{"compound": "GaAl2PSb2", "space_group": "Cm", "method": "PET-OMAD-S (machine-learned potential)", "ΔEf [eV atom⁻¹]": -0.22}
{"compound": "ordered Mg2Sn0.5Si0.5", "space_group": "P4/mmm", "method": "PET-OMAD-S (machine-learned potential)", "bulk modulus B [GPa]": 46}
{"compound": "A15 Nb3Ga", "method": "SCAN", "density of states N(E) averaged over approximately EF ± 0.2 eV [states/eV per atom]": 1.381}
{"compound": "PbSiGe2", "space_group": "P-4m2", "method": "PET-OMAD-S (machine-learned potential)", "elastic stiffness c44 [GPa]": 31.85, "ν (Hill average)": 0.305, "polycrystalline P-wave velocity [km s⁻¹]": 3.781, "isotropic aggregate VS [km s⁻¹]": 2.004, "Debye temperature from elastic wave velocities [K]": 225.3}
{"compound": "ordered Ga0.25Al0.75N", "space_group": "P-4m2", "method": "LDA", "average volume per atom [Å³/atom]": 10.6}
{"compound": "Sc2AlN3", "space_group": "I4/mmm", "system": "+1.5% uniaxial deformation along [001]", "method": "PBEsol", "theoretical lowest direct band-gap energy E_dir [eV]": 0.317}
{"compound": "NaTlO2", "space_group": "R-3m", "system": "ε_biax = -1% in the (0001) plane", "method": "PBEsol", "lattice strain Δd/d0 of the (0001) planes [%]": 0.762}
{"compound": "1T-SnS2", "system": "ε_biax = -1.6% in the (0001) plane", "method": "MACE-MPA-0+D3(BJ) (machine-learned potential)", "average volume per atom [Å³/atom]": 21.7}
{"compound": "hexagonal diamond Si", "space_group": "P6_3/mmc", "expt.": "a = 3.8, c = 6.28 Å (δ-Si, α-La type, decompressed from β-Si); Si (Fd-3m): density = 2329 kg/m³ (293 K)", "method": "r2SCAN", "mass density [g/cm³]": 2.318, "mean nearest-neighbour (NN) spacing [Å]": 2.351, "length of lattice vector a [Å]": 3.830, "unit-cell parameter c [Å]": 6.335, "shortest distance between silicon and a neighbouring atom [Å]": 2.351}
{"compound": "CaAlSiH", "space_group": "P3m1", "system": "-1% biaxial strain in the (0001) plane", "method": "GW (G₀W₀@PBE)", "theoretical lowest direct band-gap energy E_dir [eV]": 1.719}
{"compound": "HfZr2CN2", "space_group": "P3m1", "method": "r2SCAN", "density of states N(E) averaged over approximately EF ± 0.2 eV [states/eV per atom]": 0.277}
{"compound": "B2 RuAl", "system": "ε_biax = -1.5% in the (111) plane", "expt.": "unstrained RuAl (Pm-3m): volume = 13.39 Å³/atom (diffraction)", "method": "PBE", "average volume per atom [Å³/atom]": 13.3}
{"compound": "Ni3AgIn2", "space_group": "P-6m2", "method": "MACE-MPA-0 (machine-learned potential)", "lowest optical phonon frequency at Γ (imaginary shown as negative) [cm-1]": 52.30}
{"compound": "antiperovskite K3BrO", "system": "with the lattice vectors of K3AuO", "method": "GW (G₀W₀@PBE)", "theoretical lowest direct band-gap energy E_dir [eV]": 2.015}
{"compound": "AlB2-type TaB2", "expt.": "shear modulus = 228 GPa (powder), Young's modulus = 551 GPa", "method": "PET-OMAD-S (machine-learned potential)", "VRH shear modulus G [GPa]": 181.9, "aggregate Young's modulus Y (VRH) [GPa]": 445.1, "elastic stiffness c11 [GPa]": 521.3, "elastic stiffness c12 [GPa]": 123.1, "elastic stiffness c13 [GPa]": 190.3, "elastic stiffness c33 [GPa]": 372.8}
{"compound": "TiWGe4", "space_group": "P4/mmm", "method": "PBEsol", "density of states N(E) averaged over approximately EF ± 0.2 eV [states/eV per atom]": 0.350, "ħω_p (directional average) [eV]": 4.540, "basal-plane Drude plasma energy ħω_p [eV]": 4.934, "c-axis Drude plasma frequency [eV]": 3.625, "ρ × λ (directional average) [10⁻¹⁶ Ω m²]": 14.74, "basal-plane ρλ [10⁻¹⁶ Ω m²]": 12.71}
{"compound": "Sb2AlNAs2", "space_group": "I-4m2", "system": "with the lattice vectors of In2AlNAs2", "method": "r2SCAN", "density of states N(E) averaged over approximately EF ± 0.2 eV [states/eV per atom]": 0.330}
{"compound": "fluorite-type PtGa2", "space_group": "Fm-3m", "system": "with the lattice vectors of AuGa2", "method": "PBEsol", "bulk modulus B [GPa]": 79}
{"compound": "KBiS2", "space_group": "R-3m", "method": "PET-OMAD-S (machine-learned potential)", "ΔEf [eV atom⁻¹]": -0.84}
{"compound": "B2 ScRh", "space_group": "Pm-3m", "expt.": "volume = 16.45 Å³/atom (diffraction)", "method": "LDA", "average volume per atom [Å³/atom]": 15.7}
{"compound": "TiAl2", "space_group": "Cmcm", "method": "LDA", "density of states N(E) averaged over approximately EF ± 0.2 eV [states/eV per atom]": 0.708}
{"compound": "L12 Pt3Sn", "system": "at a pressure of 8 GPa", "method": "r2SCAN", "density of states N(E) averaged over approximately EF ± 0.2 eV [states/eV per atom]": 0.269, "⟨vF⟩ [10⁵ m/s]": 3.358}
{"compound": "ReB2", "space_group": "R-3m", "expt.": "ReB2 (P63/mmc): volume = 9.08 Å³/atom (diffraction)", "method": "PBEsol", "average volume per atom [Å³/atom]": 8.8}
{"compound": "β-LiAl", "system": "under biaxial strain of +2% in the (001) plane, other dimensions fixed", "expt.": "unstrained LiAl (NaTl type, Fd-3m): resistivity = 10 μΩ cm (approximate value)", "method": "r2SCAN", "bulk resistivity at room temperature [μΩ·cm]": 38.7}
{"compound": "ordered Cs0.5K0.5I", "space_group": "P4/mmm", "method": "PBEsol", "mass density [g/cm³]": 3.498, "mean nearest-neighbour (NN) spacing [Å]": 3.696, "mean interatomic distance between potassium and its 6 nearest neighbouring atoms [Å]": 3.697, "mean interatomic distance between cesium and its 6 nearest neighbouring atoms [Å]": 3.697}
{"compound": "CsO", "space_group": "Immm", "system": "ε_biax = +2.4% in the (001) plane", "expt.": "unstrained CsO (Immm): volume = 26.11 Å³/atom (diffraction)", "method": "PET-MAD-S 1.6 (machine-learned potential)", "average volume per atom [Å³/atom]": 27.2}
{"compound": "Zr2CN", "space_group": "P-6m2", "method": "LDA", "average volume per atom [Å³/atom]": 12.1}
{"compound": "L12 Ni3Ge", "method": "PET-OMAD-S (machine-learned potential)", "remark": "without LO-TO splitting", "highest-frequency Γ mode without LO–TO splitting [cm-1]": 293}
{"compound": "Al2AsSb", "space_group": "P-4m2", "system": "+2% biaxial strain in the (001) plane", "method": "PBEsol", "length of lattice vector a [Å]": 4.267, "unit-cell parameter c [Å]": 5.799, "mass density [g/cm³]": 3.942, "mean nearest-neighbour (NN) spacing [Å]": 2.550, "shortest bond length from Al to its first coordination sphere [Å]": 2.519, "longest Al bond length in the first coordination shell [Å]": 2.643}
{"compound": "rutile GeO2", "system": "under biaxial strain of +1.5% in the (001) plane, other dimensions fixed", "method": "PBEsol", "strain-induced change in total energy [meV per atom]": 5.528, "direction-averaged in-plane stress σip (positive for tension) [GPa]": 6.135}
{"compound": "La3Cd2Hg", "space_group": "P-3m1", "method": "PBEsol", "average volume per atom [Å³/atom]": 28.6}
{"compound": "ordered Sc0.5Ga0.5N", "space_group": "R-3m", "method": "r2SCAN", "average volume per atom [Å³/atom]": 10.5}